DFT results

Crystal & Space group & Case & Theory & Volume [Å³/atom] & measured \\
\hline
HfSeS & P-3m1 & - & PET-OMat-S+D3(BJ) (machine-learned potential) & 22.8 & - \\
Fe2CoCu & #10 & (001)-plane biaxial strain: +2.4% & DFT-PBE & 12.0 & - \\
Ti3W2Cu5 & P3m1 & at 10 GPa & MACE-MPA-0 (machine-learned potential) & 13.7 & - \\
Ta3Co20B6 & #225 & - & DFT-PBE & 10.1 & - \\
dhcp aluminum & #194 & - & revPBE & 16.4 & Al (Fm-3m): volume 16.60 Å³/atom (diffraction) \\
Mn6IrNiN2 & #123 & P = 2.5 GPa & DFT-PBEsol & 10.0 & - \\
Pb2GeSiO8 & #12 & - & DFT (LDA) & 11.0 & - \\
MnNi2Co & #156 & - & DFT-PBEsol & 10.3 & - \\